With PET-OMAD-S (machine-learned potential), we obtain for the (101) surface of Zr4TiZn5 (P4/mmm) (12.7 Å film) a surface energy of 1.94 J/m².
With rVV10, we obtain for I substituting for Se (site 6 of 8) in TiVSn2Se8 (P1) (1 in 16) a lattice constant a of 3.763 Å, a lattice constant b of 6.788 Å, a lattice constant c of 12.56 Å, a mean distance from the doped site to its 3 nearest neighbours of 2.974 Å and a change in volume per atom of 3.276 %.
With PBEsol+DMFT, we obtain for V_B^{0} in Ti2TaB6 (P-31m) (cell size N_atoms = 27) a largest lasting moment of a d shell in the paramagnet of 0.044 μB and a largest instantaneous moment of a d shell of 1.555 μB.
With r2SCANh, we obtain for Tl2MnBr2Cl4 (I4/mmm) a calculated band gap of 1.11 eV.
Calculations on Mg_Zn in ZnO2 (Pa-3) (12.5% Mg-doped) with GW (G₀W₀@r2SCAN) yield a calculated widest gap near the Fermi level of 5.284 eV and a calculated gap between filled and empty levels of 5.284 eV. When ZnO2 (Pa-3) is measured, the band gap is 4.6 eV (nanostructure, optical absorption).
Calculations on Y2PTe (P63/mmc) with MS-B86bl yield a density of states within about 0.2 eV of the Fermi level of 0.425 states/eV per atom.
Calculations on I_Ca^{0} in CaCdI4 (C2/m) (cell size N_atoms = 36) with r2SCAN+D4 yield a net spin moment of the cell of 3 μB and a largest spin moment on one atom of 1.160 μB.
Calculations on Cd_Al (next to 8 Al, 2 Nb, 1 Ta and 1 W) in TaNbWAl9 (Fmm2) (sublattice concentration 1/27) with r2SCAN-L yield a density of states within about 0.4 eV of the Fermi level of 0.267 states/eV per atom.